Simulation summary

Within DFT (r2SCAN), neutral Va(Si) (site 1 of 3) in triclinic MoSiC2 (P1) (24-site supercell) is found to have a DOS near E_F (about ±0.4 eV) of 0.414 states/eV per atom.
Within DFT (r2SCAN), Re substituting for Ta in Ba3SrTa2O9 (P-3m1) (1 in 4) (remark: doubtful) is found to have a highest spin magnetic moment among all atomic sites of 0.993 μB.
Within hybrid DFT (HSE06), Al substituting for B in Ca3BPO3 (P63/mmc) (1 in 6) is found to have a calculated largest gap near E_F of 2.904 eV and a calculated E_LUMO − E_HOMO of 2.904 eV.
A neutral F vacancy in LuF3 (Pm-3m) (32-atom cell) was studied in DFT (r2SCAN), where its net spin magnetization integrated over the cell equals 1 μB.
orthorhombic HfBi3 (Cmcm) was studied in optB88-vdW, where its DOS near E_F (about ±0.4 eV) equals 0.570 states/eV per atom.
Within HISS, the (010) surface of Pb3CdSeTe3 (Amm2) (8.8 Å film) (remark: doubtful: it includes the strain energy of another functional's geometry) is found to have a surface energy of 0.25 J/m2.
Neutral Va(Ca) (next to 2 Ca and 6 In) in rhombohedral Ca4In3 (R-3) (28-site supercell) was studied in DFT-PBEsol, where its DOS near E_F (about ±0.4 eV) equals 0.577 states/eV per atom.
Within optB88-vdW, the (11-20) surface of Hf4InGaN2 (P-6m2) (8.0 Å film) (remark: doubtful: it includes the strain energy of another functional's geometry) is found to have a surface energy of 2.05 J/m2.
Within DFT (LDA), the (001) surface of MgZrN2 (Pnma) (11.1 Å film) is found to have a calculated electronic band gap of 1.74 eV.
barite-type KBF4 (100) (d_slab = 4.3 Å) was studied in DFT-PBEsol, where its calculated minimum direct energy gap equals 7.620 eV.
Within DFT (r2SCAN), a (0001) film of Mg4IrCu2 (about 14 Å thick (on the ordered crystal's own axes), with Al for the outermost Mg) is found to have a DOS near E_F (about ±0.2 eV) of 0.444 states/eV per atom.
Within DFT (r2SCAN), La6CSb2 (Fm-3m) is found to have a V/N of 29.3 A^3/atom.
tetragonal TiTa2NbC4 (P4mm) was studied in DFT-PBEsol, where its DOS near E_F (about ±0.2 eV) equals 0.335 states/eV per atom, its modulus of rigidity (Hill average) equals 222.6 GPa, its Young's modulus (Voigt–Reuss–Hill average) equals 541.6 GPa, its C11 equals 604.2 GPa, its C12 equals 227.0 GPa and its C13 equals 127.8 GPa.
Neutral Va(Pt) (site 3 of 3) in tetragonal Ca2Pt4Ga3Al (P-4m2) (relative to the pure elements, supercell of 30 atoms) was studied in DFT (r2SCAN), where its ΔE_f equals 2.86 eV.
Within DFT (r2SCAN), neutral Va(S) (next to 3 Cd and 1 Mg) in monoclinic Mg3Cd3S4Te2 (Pm) (24-site supercell) is found to have an average outward displacement of the defect's nearest neighbors of -0.163 Å and a maximum change in position of a host atom of 0.712 Å.
Within DFT (r2SCAN), Bi(Sn) (site 4 of 6) in monoclinic Sn2GeSi (Pm) (1 out of 12) is found to have a DOS near E_F (about ±0.4 eV) of 0.149 states/eV per atom.
trigonal IrCoPbO6 (P312) was studied in PBEsol+DMFT, where its largest long-lived d-shell local moment in the paramagnetic state equals 0.072 μB and its largest unscreened (instantaneous) d-shell local moment equals 1.223 μB.
Neutral Va(Rh) (13-fold site) in tetragonal Rh3Al (P4/mbm) (32-atom host supercell, Al-rich regime) was studied in hybrid DFT (HSE06) (remark: doubtful: it includes the strain energy of another functional's geometry), where its ΔE_f equals 1.57 eV.
Zn(Si) (next to 3 Co, 5 Sc and 1 Si) in orthorhombic Sc3Co2Si3 (Cmcm) (1 out of 18) was studied in DFT (r2SCAN), where its DOS near E_F (about ±0.4 eV) equals 0.599 states/eV per atom.
Within WC, rhombohedral CuCrS2 (R3m) is found to have a highest spin magnetic moment among all atomic sites of 2.966 μB. Measurements on it find an ordered moment of 2.37 μB (for Cr, by neutron diffraction).
triclinic La3Pt3Ge (010) (P-1) (d_slab = 10.9 Å) was studied in HISS (remark: doubtful: it includes the strain energy of another functional's geometry), where its surface energy equals 0.77 J/m2.
Within MS-PBEl, Hf(Ti) (next to 1 Ru) in monoclinic Ti4TaRu (C2/m) (1 out of 24) is found to have a DOS near E_F (about ±0.4 eV) of 1.123 states/eV per atom.
Within r2SCAN+SOC, triclinic HfZr3Nb (010) (P-1) (d_slab = 14.0 Å) (remark: doubtful: it includes the strain energy of another functional's geometry) is found to have a surface energy of 1.71 J/m2.
Within optPBE-vdW, Zn(Ga) (next to 1 P and 3 Sb) in trigonal InGa3P3Sb (P3m1) (1 out of 12) (remark: doubtful: the moment doesn't fit the electron count, so bands are partly filled on this k-mesh) is found to have a calculated E_LUMO − E_HOMO of 0.000 eV.